ZrNi₂Cu₃ in P6/mmm | GGA-PBEsol | volume 13.0 Å³ per atom
TaVIr₆ in P6̄m2 | MACE-MPA-0 (machine-learned potential) | volume 14.6 Å³ per atom
Cs₂PbZn₂S₄ in C2/m | HSE | calculated band gap 2.35 eV
NaSbS2 in C2/m | HSE06@PBE | calculated band gap 0.76 eV [expt.: NaSbS2 (C2/c): optical gap = 1.73 eV (at room temperature, by diffuse reflectance, on a powder)]
LaYMgAl in P4mm, on the lattice of LaYAgAl | r²SCAN-L (remark: doubtful: the cell isn't fully relaxed) | density of states within about 0.2 eV of the Fermi level 0.769 states/eV per atom | mean Fermi velocity 2.335 10⁵ m/s
FeRhPd₂ in P4/mmm, spins up-up-down | GGA-PBEsol | net moment 0.35 μB per atom
Li₂MnSnSe₄ in I4̄ | GGA-PBEsol | mean electron mass 0.89 electron masses
NpGa3 in Pm-3m | HSE | largest spin moment on one atom 3.357 μB [expt.: ordered moment = 1.5 μB (for Np, Mössbauer spectroscopy)]
In5SbTe9 in P31m | r²SCAN+D4 (remark: doubtful: it includes the strain energy of another functional's geometry) | energy of formation -0.34 eV per atom
ZrS3 in P21/m, +4.5% shear strain between [001] and [010] | SCAN+rVV10 | mean electron mass 0.75 electron masses
RuRhAl₄ in Cmmm | r²SCAN | energy of formation -0.77 eV per atom
MgZr₂Pt₄Zn in R3m, R3m order with 50% unlike pairs | r²SCAN | volume 17.2 Å³ per atom
wadsleyite (magnesium orthosilicate), +3.6% biaxial strain in the (001) plane, other dimensions held | HSE | calculated band gap 6.09 eV [expt.: unstrained Mg2SiO4 (forsterite, Pnma): band gap = 7.8 eV]
V₁₁Mo in Immm, +1.5% uniaxial strain along [010] | rMS-RPBEl | density of states within about 0.4 eV of the Fermi level 1.535 states/eV per atom
NbW in P4/mmm | PET-OMAD-S (machine-learned potential) | energy of formation -0.02 eV per atom
Pb3S2Te in C2/m, C2/m order | GGA-PBEsol | calculated band gap 0.29 eV
La₂Au₂CuPt₃ in Cm | r²SCAN | volume 20.5 Å³ per atom
CaAuGe₂ in Cmcm | PET-MAD-S 1.6 (machine-learned potential) | energy of formation -0.48 eV per atom
manganese diboride in P6/mmm, +1.2% uniaxial strain along [0001] | rVV10+SOC | net moment 0.00 μB per atom [expt.: unstrained MnB2 (AlB2 type, P6/mmm): saturation moment per atom = 0.0833 μB (bulk magnetic measurements)]
SrPtGa2Si in I4mm, at 7.5 GPa | r²SCAN | density of states within about 0.2 eV of the Fermi level 0.355 states/eV per atom
Ag2CuPO4 in P1, +1.6% uniaxial strain along [001] | r²SCAN | mean electron mass 0.93 electron masses
SnSc4Te7 in P-3m1 | revTPSS | calculated smallest direct gap 0.829 eV
C4H4TlI3N2 in P-1, +1.5% uniaxial strain along [010] | PBE0+SOC | calculated band gap 3.41 eV
CoPtNi₆ in P6̄m2 | r²SCAN+rVV10 | net moment 0.86 μB per atom